When MnAu5Al (P4/mmm) is calculated with SevenNet-l3i5 (machine-learned potential), the volume is 18.2 Å³/atom.

When Ta<sub>2</sub>Si<sub>3</sub> (C2/m) is calculated with PBEsol, the volume is 14.9 Å³/atom.

We ran r²SCAN on BaGeS<sub>2</sub>O<sub>8</sub> (R-3m) and found that its volume is 12.9 Å³/atom.

We ran r²SCAN on V<sub>2</sub>CrTi (P4/mmm) and found that its volume is 13.5 Å³/atom.

We ran r²SCAN on Hg<sub>4</sub>As<sub>3</sub>P<sub>5</sub> (P1) and found that its volume is 24.7 Å³/atom.

When Co<sub>2</sub>Ni<sub>3</sub> (C2/m) is calculated with MACE-MPA-0 (machine-learned potential), the volume is 11.0 Å³/atom.

We ran PBEsol on Mn<sub>13</sub>Fe<sub>3</sub> (Amm2) (+2.4% biaxial strain in the (100) plane) (remark: doubtful) and found that its volume is 10.8 Å³/atom.

Experiment gives unstrained ZnV2O6 (C2) a volume of 11.07 Å³/atom (diffraction). We ran r²SCAN on brannerite-type ZnV<sub>2</sub>O<sub>6</sub> (-1% uniaxial strain along [001]) and found that its volume is 10.9 Å³/atom.

We ran PBEsol on TaNbB<sub>3</sub> (Amm2) and found that its volume is 9.9 Å³/atom.

We ran revPBE0 on LiLa<sub>2</sub>TaO<sub>6</sub> (P2<sub>1</sub>/c) (at 6 GPa) and found that its volume is 12.5 Å³/atom.

We ran PET-OMat-S (machine-learned potential) on MgCd<sub>3</sub>Te<sub>4</sub> (P-43m) and found that its volume is 35.9 Å³/atom.

When perovskite-type Mn<sub>4</sub>C (Pm-3m) is calculated with r²SCAN (remark: doubtful), the volume is 12.2 Å³/atom.

In the lab, unstrained CoPt (P4/mmm) shows a volume of 13.34 Å³/atom (diffraction). We ran rSCAN on L10 CoPt (+1.5% biaxial strain in the (001) plane) and found that its volume is 13.6 Å³/atom.

When LuAlSi<sub>2</sub> (P-3m1) is calculated with r²SCAN, the volume is 18.7 Å³/atom.

When CsSnS<sub>3</sub> (P-1) is calculated with PBEsol, the volume is 31.1 Å³/atom.

When KInBa<sub>2</sub>Br<sub>6</sub> (R3) is calculated with PBEsol, the volume is 40.9 Å³/atom.